Calculated properties

We ran HSE on a (001)-oriented Au2VNb2 surface in #139 (22.8 Å thick) and found that its calculated band gap is 0.0 eV.

We ran HSE12 on a (10-11)-oriented V6Ta7 surface in #166 (12.9 Å thick) and found that its calculated band gap is 0.0 eV.

When the (100) surface of Ag2SbS3 in Imm2 (9.2 Å film) is calculated with HSE, the calculated band gap is 2.0 eV.

In experiments on CdF2 (Fm-3m), the band gap is 8.0 eV (approximate value). When cadmium fluoride (CdF2) in #136 is calculated with GGA-PBEsol, the calculated band gap is 2.8 eV.

When a (110)-oriented MoPAs surface in #12 (8.9 Å thick) is calculated with GGA-PBEsol, the calculated band gap is 0.0 eV.

When a (110)-oriented PdPt2Fe3 surface in #123 (7.6 Å thick) is calculated with GGA-PBEsol, the calculated band gap is 0.0 eV.

When a (100)-oriented Al2CaTe4 surface in #125 (12.0 Å thick) is calculated with HSE03, the calculated band gap is 2.2 eV.

When a (001)-oriented TlHg2WF6 surface in #71 (9.7 Å thick) is calculated with r²SCAN+SOC, the calculated band gap is 0.0 eV.

We ran HISS on a (100)-oriented CoLaSb2 surface in #129 (6.5 Å thick) and found that its calculated band gap is 0.0 eV.

Experiment gives bulk CdTe (F-43m) a band gap of 1.44 eV. We ran HSE on the (010) surface of cadmium telluride (CdTe) in #62 (9.5 Å thick) and found that its calculated band gap is 2.3 eV.

We ran r²SCAN+D3(BJ)-ATM on a (100)-oriented AlZnPd2Sr surface in #119 (4.2 Å thick) and found that its calculated band gap is 0.0 eV.

We ran GGA-PBEsol on the (100) surface of Sn4PSe3 in I4/mmm (14.5 Å film) and found that its calculated band gap is 0.0 eV.

When a (110)-oriented CaLi2Br4 surface in #12 (12.1 Å thick) is calculated with TASK, the calculated band gap is 6.5 eV.

We ran HSEsol on a (010)-oriented NbTaSnO6 surface in #8 (3.8 Å thick) and found that its calculated band gap is 4.1 eV.

When Bi2YLa5Te4 in #5 is calculated with HISS, the calculated band gap is 0.0 eV.

When a (001)-oriented film of AgCsCl2 (approx. thickness 11 Å, Na instead of the outermost Ag) is calculated with GGA-PBEsol, the calculated band gap is 3.2 eV.

We ran HISS on Sc3RuAl3Sn2 in P-62m and found that its calculated band gap is 0.0 eV.

When SrPd2In in P63/mmc is calculated with HSE, the calculated band gap is 0.0 eV.

When In2LiSr3 in #10 is calculated with GGA-PBEsol, the calculated band gap is 0.0 eV.

We ran r²SCAN+rVV10 on BaMg2AgSi in Fmm2 and found that its calculated band gap is 0.0 eV.

We ran GGA-PBEsol on Ca3La6B2CSn3 in #12 and found that its calculated band gap is 0.0 eV.

We ran HSE on a (100)-oriented Cd3Se2Te surface in #44 (13.2 Å thick) and found that its calculated band gap is 2.0 eV.

We ran HSE03 on Rh2CoS4 in #227 and found that its calculated band gap is 0.0 eV.

We ran r²SCAN on Al2Ni in #225 and found that its calculated band gap is 0.0 eV.